orthorhombic PdSn: theory against experiment

Band gap
- calculated, LAK: 0.00 eV
- calculated, LDA+SOC: 0.00 eV
- calculated, AM05: 0.00 eV
- calculated, GGA-PBE: 0.00 eV
- calculated, TPSS: 0.00 eV
- calculated, LDA: 0.00 eV
- calculated, rMS-RPBEl: 0.00 eV
- calculated, GGA-PBEsol: 0.00 eV
- calculated, r²SCAN: 0.00 eV
- calculated, revTPSS: 0.00 eV
- calculated, rVV10: 0.00 eV
- calculated, r²SCAN+rVV10: 0.00 eV
- calculated, HSE: 0.00 eV
- calculated, vdW-DF2: 0.00 eV
- experiment: 0 eV (B31, a metal, no gap)

Volume
- calculated, r²SCAN: 19.47 Å³/atom
- calculated, BEEF-vdW: 20.47 Å³/atom
- calculated, PET-OMAD-S (machine-learned potential): 18.88 Å³/atom
- calculated, AM05: 18.88 Å³/atom
- calculated, GGA-PBEsol: 18.96 Å³/atom
- calculated, GGA-PBE: 19.97 Å³/atom
- calculated, PET-OMat-S (machine-learned potential): 19.91 Å³/atom
- calculated, LDA: 18.68 Å³/atom
- calculated, SevenNet-l3i5 (machine-learned potential): 19.95 Å³/atom
- calculated, rev-vdW-DF2: 20.39 Å³/atom
- calculated, MACE-MPA-0 (machine-learned potential): 19.94 Å³/atom
- calculated, HSE: 19.27 Å³/atom
- calculated, rMS-RPBEl: 19.31 Å³/atom
- calculated, the RPA on the volume (on r²SCAN's orbitals): 18.92 Å³/atom
- experiment: 18.74 Å³/atom (diffraction)